Crystal	Symmetry	System	Theory	V/N [Å3/atom]	experimental value
Hf₆CoNi₃Si₆	Cm	-	PBEsol	14.8	-
MnFe₂Al	I4/mmm	-0.75% biaxial strain in the (100) plane	PBEsol	10.8	-
CdInAlO₄	R3m	-	MACE-MPA-0 (machine-learned potential)	12.7	-
LuNbO4	P-4m2	at 10 GPa	PBE	10.9	-
Mg₂Cd₂HgSe₅	P3m1	-	PBE	28.9	-
Ba2TiSnO6	Fm-3m	at 4 GPa	PET-OMat-S (machine-learned potential)	13.5	-
Co₃GaSnS₂	R3̄m	-	PBEsol	14.2	-
InBP₂	P4̄m2	-	r²SCAN	17.9	-
TaSbO5	Cmcm	at 3 GPa	PBE	18.0	-
Cd₂HgS₂Se	P3m1	-	PET-OMat-S (machine-learned potential)	27.7	-
Sn5Ge3O8	P4mm	P4mm order with 33% unlike pairs	rVV10	17.3	-
Ru₂IrNi	P6̄m2	-	PET-OMat-S (machine-learned potential)	13.4	-
quartz (SiO₂)	P3₁21	-	r²SCAN	12.6	volume 12.56 Å³/atom (diffraction)
Cd₃Ga₂O₆	R3m	+1.5% uniaxial strain along [11-20]	PBE	13.9	-
SnSi₄Ge₅	R3m	+0.8% uniaxial strain along [0001]	PET-OMAD-S (machine-learned potential)	22.7	-
CoNi₃B₂	C2	-2.4% biaxial strain in the (100) plane	PBE	8.5	-
InCuO	Cmme	-	PBEsol	17.0	-
wurtzite MgO	-	-	PW91	12.1	MgO (Fm-3m): volume 9.33 Å³/atom (diffraction)
WMoO₆	Pm	-	rVV10	12.9	-
B20 MnSi	P2₁3	-	MACE-MPA-0 (machine-learned potential)	11.8	volume 11.82 Å³/atom (diffraction)
SrCa	Pmma	-	PET-OMat-S (machine-learned potential)	48.3	-
SnSi7	Pm	+1.5% biaxial strain in the (100) plane	r²SCAN	22.3	-
YNbO₄	I4̄m2	at 4 GPa	PET-MAD-S 1.6+D3(BJ) (machine-learned potential)	14.3	YNbO4 (C2/c) at ambient pressure: volume 12.36 Å³/atom (diffraction)
GaAlSb₂	P4̄m2	-	PBE+D3	29.5	-
HfZrCN	R3m	-	PBEsol	12.1	-
ScZnAlO₄	R3m	-0.75% biaxial strain in the (0001) plane	LDA	10.4	-
TiTaO4	P-4m2	at 4.5 GPa	SevenNet-0 (machine-learned potential)	10.1	-
MoFeGa	I4mm	-	PET-OMat-S (machine-learned potential)	13.4	-
In2GaAlAs4	P-4m2	-	LDA	24.7	-
CdFeTe₂	P4̄m2	+1% biaxial strain in the (001) plane	PBE	31.6	-
double perovskite Cs₂NaYF₆	-	-	PBEsol	18.2	-
Sn3SiGe4	Cm	-	GFN1-xTB (tight binding)	26.9	-